First-principles data

Ba$_{3}$Al$_{2}$P$_{4}$ in #62 | HSEsol (remark: without LO-TO splitting) | top zone-centre optical mode: 445 cm-1
La2FeCrO6 in P21/c | r²SCAN+U (remark: without LO-TO splitting) | top zone-centre optical mode: 694 cm-1
MgMnTe$_{2}$ in #115 | r²SCAN (remark: without LO-TO splitting) | top zone-centre optical mode: 262 cm-1
CuMg2InS4 in I-42m | HSEsol (remark: without LO-TO splitting) | top zone-centre optical mode: 361 cm-1
strontium orthogermanate in #139 | HSE (remark: without LO-TO splitting) | top zone-centre optical mode: 616 cm-1
Ca3MoO6 in P21/c | r²SCAN (remark: without LO-TO splitting) | top zone-centre optical mode: 780 cm-1
Hf2ON2 in P1 | r²SCANh (remark: without LO-TO splitting) | top zone-centre optical mode: 808 cm-1
Cs2Mo3O10 in C2/c | r²SCANh (remark: without LO-TO splitting) | top zone-centre optical mode: 1006 cm-1
HgGe(PO4)2 in C2/m | HSE (remark: without LO-TO splitting) | top zone-centre optical mode: 1176 cm-1
Zn$_{4}$V$_{2}$O$_{9}$ in #4 | r²SCAN+U (remark: without LO-TO splitting) | top zone-centre optical mode: 971 cm-1
Cu2Ti3O8 in C2/m | r²SCAN+U (remark: without LO-TO splitting) | top zone-centre optical mode: 707 cm-1
CsK$_{2}$Ho(PO$_{4}$)$_{2}$ in #164 | r²SCAN (remark: without LO-TO splitting) | top zone-centre optical mode: 1163 cm-1
CaY$_{2}$O$_{4}$ in #227 | r²SCAN (remark: without LO-TO splitting) | top zone-centre optical mode: 560 cm-1
ZnIn$_{2}$SnO$_{6}$ in #146 | r²SCANh (remark: without LO-TO splitting) | top zone-centre optical mode: 652 cm-1
ordered Mg$_{0.5}$Hg$_{0.5}$Se in #31 | r²SCAN+rVV10 (remark: without LO-TO splitting) | top zone-centre optical mode: 299 cm-1
Ca2GeO4 in Cmcm | r²SCAN0 (remark: without LO-TO splitting) | top zone-centre optical mode: 841 cm-1
tetragonal perovskite barium titanate | HSE (remark: without LO-TO splitting) | top zone-centre optical mode: 584 cm-1 [experiment: highest zone-centre phonon 515 cm⁻¹ (single crystal, Raman)]
orthorhombic indium vanadate | r²SCANh (remark: without LO-TO splitting) | top zone-centre optical mode: 965 cm-1 [experiment: highest zone-centre phonon 918 cm⁻¹ (Raman)]
YSc3O6 in P21/m | r²SCANh (remark: without LO-TO splitting) | top zone-centre optical mode: 692 cm-1
brookite titanium dioxide in #61 | r²SCANh (remark: without LO-TO splitting) | top zone-centre optical mode: 879 cm-1 [experiment: TiO2 (rutile, P42/mnm): highest zone-centre phonon 826 cm⁻¹ (Raman)]
α-strontium pyrovanadate in #2 | r²SCAN (remark: without LO-TO splitting) | top zone-centre optical mode: 948 cm-1
Ti$_{2}$Si$_{2}$O$_{7}$ in #12 | r²SCAN (remark: without LO-TO splitting) | top zone-centre optical mode: 1184 cm-1
YPaTe$_{4}$ in #166 | r²SCANh (remark: without LO-TO splitting) | top zone-centre optical mode: 134 cm-1
Rb2TeS4 in C2/m | r²SCANh (remark: without LO-TO splitting) | top zone-centre optical mode: 495 cm-1